Calculated properties

| crystal | symmetry | system | functional | remark | result | measured |
|---|---|---|---|---|---|---|
| In2ZnY | P4/mmm | neutral indium monovacancy (V_In), 32-atom cell | HSE06 | - | near-Fermi-level density of states (DOS, window half-width ≈ 0.4 eV) 0.372 states/eV per atom | - |
| InCu2Mg | P6_3/mmc | neutral magnesium-on-copper antisite (Mg_Cu), 32-atom cell | r2SCAN | - | average nearest-neighbor outward relaxation at the defect site 0.089 Å; largest displacement magnitude among host-lattice atoms 0.231 Å | - |
| Zn2Cd3Te5 (100) surface | I-4m2 | 8.9 Å film | HISS | - | ionization potential 5.99 eV | - |
| ZnSrO2 | P3_121 | - | DD-RSH-CAM | - | calculated largest energy gap near the Fermi level 5.532 eV; calculated E_LUMO − E_HOMO 5.532 eV | ZnSrO2 (Pnma): band gap = 3.95 eV (nanostructure, optical absorption edge) |
| ZnPd3Ca2 | R-3m | - | r2SCAN | - | near-Fermi-level density of states (DOS, window half-width ≈ 0.4 eV) 0.327 states/eV per atom | - |
| ReW2O9 | Cmmm | neutral oxygen monovacancy (V_O) (site 2 of 4), 24-atom cell, from the pure elements | r2SCAN | - | formation enthalpy 4.44 eV | - |
| InTi3 | I4/mmm | - | MACE-MPA-0 (machine-learned potential) | - | cell volume per atom 18.1 Å³ per atom | - |
| bixbyite In2O3 | Ia-3 | chromium atom occupying an indium lattice site (Cr_In) (site 1 of 2), 1 in 16 | HSE06 | doubtful: it includes the strain energy of another functional's geometry | substitution energy -1.45 eV | - |
| BaS3 (100) surface | Aea2 | 6.8 Å film | r²SCAN+SOC | - | surface energy per unit area 0.30 J/m^2 | - |
| AgLuCs2Cl6 | Fm-3m | neutral silver monovacancy (V_Ag), 40-atom cell | PBEsol+D3 | - | net μ_spin per cell 0.972 μ_B; maximum local spin moment 0.116 μ_B | - |
| Ni2Pt4Fe3 (100) surface | C2/m | 7.8 Å film | r²SCAN+rVV10 | doubtful: it includes the strain energy of another functional's geometry | surface energy per unit area 2.49 J/m^2 | - |
| Ni4Co (10-11) surface | R-3m | 4.2 Å film | r2SCAN | - | near-Fermi-level density of states (DOS, window half-width ≈ 0.2 eV) 1.100 states/eV per atom; spin polarization P close to the Fermi level -73.38 %; maximum local spin moment 2.051 μ_B | - |
| KF | Pm-3m | O substituting for F, 1 in 16 | r2SCAN | - | net μ_spin per cell 0.999 μ_B; maximum local spin moment 0.753 μ_B | - |
| Co7IrSi8 | R3 | iron atom occupying a cobalt lattice site (Fe_Co) (site 3 of 3), 1 in 14 | BEEF-vdW | doubtful: it includes the strain energy of another functional's geometry | substitution energy 0.31 eV | - |
| Ti2NbRu3 | P4/mmm | (101) surface, 8.7 Å film | r2SCAN | - | surface energy per unit area 2.86 J/m^2 | - |
| AlSc3N4 | P2/m | neutral nitrogen monovacancy (V_N) (site 4 of 6), 32-atom cell | HSE06 | doubtful | calculated largest energy gap near the Fermi level 0.475 eV | - |
| YNi6Ge6 | P6/mmm | (10-11) surface, 11.5 Å film | LDA | - | near-Fermi-level density of states (DOS, window half-width ≈ 0.2 eV) 0.669 states/eV per atom | - |
| Tl2Hg3Se4 | C2/c | P substituting for Se (site 1 of 2), 1 in 16 | PBEsol | - | substitution energy 1.47 eV | - |
| InSbSSe2 | P3m1 | nanosheet, 1 layer | r²SCAN+D3(BJ) | doubtful | ionization potential 5.47 eV | - |
| Tl2MgSiTe4 (100) surface | I-42m | 8.3 Å film | PET-OMAD-S (machine-learned potential) | - | surface energy per unit area 0.17 J/m^2 | - |
| L21 AlFeCo2 | - | zinc atom occupying a cobalt lattice site (Zn_Co), 1 in 16 | PBEsol | doubtful | net μ_spin per cell 38.49 μ_B | - |
| In2MgSe4 (101) surface | I-42m | 20.7 Å film | TASK | - | ionization potential 6.26 eV | - |
| NiCo3Ru2 (11-20) surface | P3m1 | 5.2 Å film | r2SCAN | - | WF 4.48 eV | - |
| Bi2O2BrI | P4mm | nanosheet, 2 layers | LDA | - | conduction-band effective mass 0.22 m0 | - |